First-principles data

compound, symmetry, theory, remark, top zone-centre optical mode [1/cm], experiment
KAlC2O6, "R-3, #148", vdW-DF2, without LO-TO splitting, 1338, -
RhPdNi2Ge2, "P4mm, #99", MACE-MPA-0 (machine-learned potential), without LO-TO splitting, 269, -
CuAu-ordered CuInS2, P-4m2, DFT-r2SCAN, without LO-TO splitting, 306, CuInS2 (I-42d): highest zone-centre phonon = 328 cm⁻¹ (infrared spectroscopy)
VCu7, "Fm-3m, #225", HISS, without LO-TO splitting, 273, -